First-principles data

monoclinic ZrTi$_{3}$Si$_{4}$ in Pm, No. 6, uniaxial [100] strain of -1.2%
functional: PET-OMAD-S (machine-learned potential)
volume per atom: 15 Å3/atom

WN in P63mc, -3.6% biaxial strain in the (0001) plane
functional: DFT-PBE
volume per atom: 11 Å3/atom
expt.: unstrained WN (P-6m2): volume 10.23 Å³/atom (diffraction)